cubic calcium fluoride, ε<sub>biax</sub> = -1% in the (001) plane by PBEsol → mean atomic volume 13.1 A^3/atom [experiment: unstrained CaF2 (Fm-3m): volume 13.58 Å³/atom (diffraction)]